{"compound": "BaSi2", "space_group": "P6/mmm, #191", "method": "DFT (PBE)", "min. optical phonon freq. at Γ (imag. as negative) [cm^-1]": -36.26}
{"compound": "O2RbTl", "space_group": "R-3m, #166", "method": "PW91", "mean atomic volume [Å³ per atom]": 17.7}
{"compound": "Li2O8Ti3V", "space_group": "P63mc, #186", "method": "r2SCAN meta-GGA", "maximum local spin moment [μB]": 2.350}
{"compound": "La4Zr3O12", "space_group": "R-3", "system": "+1.6% biaxial strain in the (10-10) plane", "method": "PET-MAD-S 1.6 (machine-learned potential)", "strain energy per atom [meV atom⁻¹]": 4.776, "average in-plane stress (tensile positive) [GPa]": 3.418}
{"compound": "As3Cd4Na", "space_group": "R-3m, #166", "method": "DFT (PBEsol)", "formation energy from the elements [eV per atom]": -0.17}
{"compound": "CdSe2Zn", "space_group": "P-4m2, #115", "method": "DFT (PBE)", "theoretical min. direct gap [eV]": 0.692, "measured": "CdSe2Zn (alloy, F-43m): band gap = 2.1 eV (experimental value quoted from Adachi's 2009 compilation)"}
{"compound": "Ba2Te4Ti", "space_group": "I4/mmm, #139", "method": "DFT (PBEsol)", "remark": "doubtful", "near-Fermi-level density of states (DOS, window half-width ≈ 0.2 eV) [states/eV per atom]": 0.190}
{"compound": "Ga3InP4", "space_group": "R3m, #160", "system": "under biaxial strain of -3% in the (0001) plane", "method": "DFT (PBEsol)", "cell parameter a [angstrom]": 3.801, "unit-cell parameter c [angstrom]": 39.15, "mass density [g/cm³]": 4.555, "mean nearest-neighbor separation [angstrom]": 2.350, "shortest Ga–X distance (X in the first shell) [angstrom]": 2.332, "maximum distance from Ga to its first-shell neighbors [angstrom]": 2.349}
{"compound": "O4SiZn2", "space_group": "I-42d, #122", "method": "DFT (PBEsol)", "theoretical band gap [eV]": 2.91, "measured": "O4SiZn2 (willemite, R-3): band gap = 5.4 eV"}
{"compound": "Zn2HfO4", "space_group": "Fd-3m", "method": "DFT (PBE)", "mass density [g/cm³]": 7.356, "mean nearest-neighbor separation [angstrom]": 2.030, "cell parameter a [angstrom]": 8.768, "⟨d_NN⟩ (Hf site, 4-fold coordination) [angstrom]": 1.985}
{"compound": "heazlewoodite (Ni3S2)", "system": "-1.6% strain applied along the [11-20] axis", "method": "WC", "mean atomic volume [Å³ per atom]": 12.8, "measured": "unstrained Ni3S2 (R32): volume = 13.50 Å³/atom (diffraction)"}
{"compound": "cubic Laves phase Zn2Zr", "method": "DFT (PBEsol)", "remark": "doubtful: it includes the strain energy of another functional's geometry", "formation energy from the elements [eV per atom]": -0.30, "measured": "formation enthalpy = -148 kJ/mol (298 K)"}
{"compound": "NbO3Sr", "space_group": "P4/mbm, #127", "method": "DFT-LDA", "mean atomic volume [Å³ per atom]": 12.6, "measured": "NbO3Sr (Pnma): volume = 13.07 Å³/atom (diffraction)"}
{"compound": "IPSn", "space_group": "Cm, #8", "system": "shear strain of +2.25% between the [010] and [001] directions", "method": "DFT-LDA", "remark": "doubtful", "CBM effective mass [m_e]": 0.24}
{"compound": "B4W", "space_group": "Immm, #71", "system": "under biaxial strain of +0.75% in the (001) plane", "method": "DFT (PBEsol)", "mean atomic volume [Å³ per atom]": 8.6, "measured": "unstrained B4W (P63/mmc): volume = 7.42 Å³/atom (diffraction)"}
{"compound": "CuGaZn", "space_group": "Pmmm, #47", "system": "with the lattice vectors of CuGaAl", "method": "DFT (PBEsol)", "mean nearest-neighbor separation [angstrom]": 2.498, "⟨d_NN⟩ (Zn site, 4-fold coordination) [angstrom]": 2.507}
{"compound": "MoN8Nb7", "space_group": "Pmm2, #25", "system": "under biaxial strain of +2.4% in the (010) plane", "method": "MACE-MPA-0 (machine-learned potential)", "mean atomic volume [Å³ per atom]": 11.2}
{"compound": "AuCuIn", "space_group": "P3m1, #156", "method": "DFT-LDA", "near-Fermi-level density of states (DOS, window half-width ≈ 0.2 eV) [states/eV per atom]": 0.330, "average band velocity magnitude at E_F [10⁵ m/s]": 9.667}
{"compound": "Hf2Si4WZr", "space_group": "Pmmm, #47", "system": "under 12 GPa", "method": "MACE-MPA-0 (machine-learned potential)", "mean atomic volume [Å³ per atom]": 15.6}
{"compound": "I6K3Mo", "space_group": "Fm-3m, #225", "method": "LAK", "net magnetic moment μ [μB per atom]": 0.30}
{"compound": "B2Fe3Ni", "space_group": "Fmm2, #42", "system": "-1% strain applied along the [001] axis", "method": "DFT-LDA", "theoretical band gap [eV]": 0.00}
{"compound": "HfPtS4", "space_group": "P2/m, #10", "system": "under biaxial strain of +2% in the (100) plane", "method": "HSE06 hybrid DFT", "theoretical band gap [eV]": 1.19}
{"compound": "AgCs2I6In double perovskite", "method": "HSE06 hybrid DFT", "theoretical band gap [eV]": 0.16}
{"compound": "Cl4Cu2Hg", "space_group": "I-42m, #121", "method": "PBEsol0", "theoretical band gap [eV]": 1.57}